Calculated properties

rev-vdW-DF2 run on monoclinic Pt₃CrSe₈ [P2/m, No. 10] finished: cell volume per atom = 20.5 Å^3/atom
DFT-HSE06 run on monoclinic LuLa₃O₆ [Cm, No. 8], neutral vacant La site (VLa) (site 3 of 3), 30 atoms per supercell finished: calculated widest DOS gap near the Fermi level EF = 4.065 eV, calculated ε(lowest unoccupied) − ε(highest occupied) = 0.894 eV, net spin magnetisation per cell = 3 μB, largest single-site spin moment (m_max) = 0.482 μB
DFT-PBE run on B2 CuSc, (110) face, 9.2 Å thick finished: ⟨dNN⟩ = 2.681 Å, film thickness (nucleus to nucleus) = 7.007 Å, closest atom–atom distance = 2.670 Å
PBE+D4 run on Bi2Te2Se [R-3m], sheet, 2 layers finished: EA = 4.57 eV
DFT-PBEsol run on fcc Ru finished: cell volume per atom = 13.4 Å^3/atom; vs experiment: Ru (P63/mmc): volume 13.57 Å³/atom (diffraction)
DFT-HSE06 run on t-Te, (101̄1) face, 14.8 Å thick finished: WF = 5.37 eV; vs experiment: Te (P3121): work function 4.95 eV
DFT-PBEsol run on CdZnSSe [P3m1], (11-20) surface, 4.0 Å film finished: surface energy γ = 0.32 J/m2
DFT-r2SCAN run on orthorhombic Sn₄Pt [Ccce, No. 68], (001) face, 6.4 Å thick finished: average DOS within approximately ±0.2 eV of the Fermi level = 0.462 states/eV per atom
DFT-PBEsol run on NbMoN2 [P-6m2], (11-20) surface, 5.8 Å film finished: average DOS within approximately ±0.2 eV of the Fermi level = 0.552 states/eV per atom
DFT (LDA) run on monoclinic ordered CoGe₀.₅Si₀.₅ [P2₁, No. 4], (001) face, 13.4 Å thick finished: surface energy γ = 2.37 J/m2
DFT-PBE run on orthorhombic ScS [Immm, No. 71], Zr atom occupying a Sc lattice site (ZrSc), doped with 25% zirconium and biaxially strained by -0.75% in the (110) plane finished: average DOS within approximately ±0.4 eV of the Fermi level = 0.546 states/eV per atom
DFT (LDA) run on tetragonal TaSiAs [P4/nmm, No. 129], (100) face, 7.0 Å thick finished: average DOS within approximately ±0.2 eV of the Fermi level = 0.642 states/eV per atom